{"compound": "monoclinic ordered PbSe0.6Te0.4", "space_group": "C2/m", "system": "(001) biaxial strain, ε = -0.5%", "method": "PBEsol", "energy relative to the unstrained cell [meV/atom]": 0.466, "mean in-plane stress, positive in tension [GPa]": -0.476}
{"compound": "tetragonal ordered Cd0.8Hg0.2Se", "space_group": "I-4m2", "method": "Stillinger-Weber (force field)", "lowest optical phonon at the zone centre (negative if imaginary) [cm⁻¹]": 46.71}
{"compound": "orthorhombic Nb2ZrHfSe8", "space_group": "Pmm2", "system": "under 7.5 GPa", "method": "PBEsol", "lattice constant a [Å]": 3.407, "lattice constant b [Å]": 5.114, "lattice constant c [Å]": 13.95, "density [g/cm³]": 7.431, "mean distance to the nearest neighbour [Å]": 2.543, "mean distance from the Nb site to its 6 nearest neighbours [Å]": 2.572}
{"compound": "tetragonal MnCdO3", "space_group": "I4/mcm", "method": "PBE", "remark": "doubtful: the gap is so narrow that the bands may be inverted", "hole mass (harmonic mean over directions) [m_e]": 2.404}
{"compound": "trigonal GaInSc2O6", "space_group": "P-3m1", "system": "(0001) biaxial strain, ε = -1%", "method": "SevenNet-0 (machine-learned potential)", "energy relative to the unstrained cell [meV/atom]": 3.062, "mean in-plane stress, positive in tension [GPa]": -3.947}
{"compound": "SnSiSSe3", "system": "free-standing 2D crystal, in the SnGeSSe3 lattice", "method": "PBEsol", "remark": "doubtful", "work function [eV]": 5.70}
{"compound": "BiCl3", "system": "free-standing 2D crystal, +2.4% in-plane biaxial strain", "method": "PBEsol", "theoretical smallest direct gap [eV]": 3.253}
{"compound": "monoclinic Si6C5Ge", "space_group": "Cm", "system": "(001) biaxial strain, ε = +1%", "method": "PBE", "lattice constant a [Å]": 17.20, "lattice constant b [Å]": 3.196, "lattice constant c [Å]": 5.294, "density [g/cm³]": 3.437, "mean distance to the nearest neighbour [Å]": 1.944, "shortest distance from C to its first shell of neighbours [Å]": 1.869}
{"compound": "tetragonal Y2MgGe2", "space_group": "P4/mbm", "method": "WC", "density of states within about 0.2 eV of the Fermi level [states/eV per atom]": 0.289}
{"compound": "hexagonal KI", "space_group": "P6_3/mmc", "system": "under 2 GPa", "method": "PBE", "volume [Å³/atom]": 40.6, "measured": "KI (Fm-3m) at ambient pressure: volume = 44.09 Å³/atom (diffraction)"}
{"compound": "rhombohedral SnGeSTe", "space_group": "R3m", "system": "[1-100]–[0001] shear strain: +2.25%", "method": "SCAN", "theoretical band gap [eV]": 0.38}
{"compound": "cubic Co4CdCaO8", "space_group": "F-43m", "method": "HSE06", "theoretical smallest direct gap [eV]": 3.670}
{"compound": "rhombohedral Sn2ZnMgO6", "space_group": "R3", "method": "rigid-ion Morse (force field)", "remark": "without LO-TO splitting", "top optical phonon [cm-1]": 753}
{"compound": "tetragonal Ru2BiKO6", "space_group": "P4/mmm", "method": "MACE-MPA-0 (machine-learned potential)", "shear modulus (Hill average) [GPa]": 56.91, "Young's modulus (Hill average) [GPa]": 152.7, "elastic constant C11 [GPa]": 210.0, "elastic constant C12 [GPa]": 102.8, "elastic constant C13 [GPa]": 141.2, "elastic constant C33 [GPa]": 300.9}
{"compound": "TiIn", "space_group": "P4/mmm", "method": "WC", "elastic constant C13 [GPa]": 81.92, "elastic constant C33 [GPa]": 153.5, "elastic constant C44 [GPa]": 86.65, "Poisson's ratio (Hill average)": 0.268, "longitudinal speed of sound in a polycrystal [km/s]": 5.079, "transverse speed of sound in a polycrystal [km/s]": 2.861}
{"compound": "Sn2Pt2S7Se", "space_group": "Cm", "system": "+1.5% uniaxial strain along [100]", "method": "PBE+D3(BJ)", "hole mass (harmonic mean over directions) [m_e]": 0.623, "energy relative to the unstrained cell [meV/atom]": 0.269, "uniaxial stress, positive in tension [GPa]": 0.327}
{"compound": "alpha-quartz SiO2", "system": "(0001)-plane biaxial strain: +2%, cell clamped out of plane", "method": "PBE+D3(BJ)", "theoretical smallest direct gap [eV]": 6.129, "measured": "unstrained SiO2 (P42/mnm): optical gap = 8.75 eV (single crystal, 290 K, optical absorption threshold)"}
{"compound": "trigonal AlGa2P3", "space_group": "P3m1", "method": "HSEsol", "theoretical band gap [eV]": 2.25}
{"compound": "wurtzite InSb", "system": "under 3 GPa", "method": "r2SCAN", "volume [Å³/atom]": 33.2, "measured": "InSb (F-43m) at ambient pressure: volume = 33.85 Å³/atom (diffraction)"}
{"compound": "LaSnAlTiO6", "space_group": "F-43m", "method": "HSEsol", "theoretical band gap [eV]": 3.10}
{"compound": "hexagonal HfSiC2", "space_group": "P6_3mc", "method": "HSE06@PBE", "theoretical smallest direct gap [eV]": 1.800}
{"compound": "tetragonal SnCdO2", "space_group": "P4mm", "system": "under 2 GPa", "method": "rev-vdW-DF2", "lowest optical phonon at the zone centre (negative if imaginary) [cm⁻¹]": 112.2}
{"compound": "fluorite-type Ga2Pt", "space_group": "Fm-3m", "system": "(001)-plane biaxial strain: +1.6%, cell clamped out of plane", "method": "PBE", "density of states within about 0.2 eV of the Fermi level [states/eV per atom]": 0.452, "mean Fermi velocity [10⁵ m/s]": 9.250, "energy relative to the unstrained cell [meV/atom]": 6.369, "mean in-plane stress, positive in tension [GPa]": 3.369}
{"compound": "tetragonal SiGa", "space_group": "I-4m2", "method": "LDA", "volume [Å³/atom]": 16.4}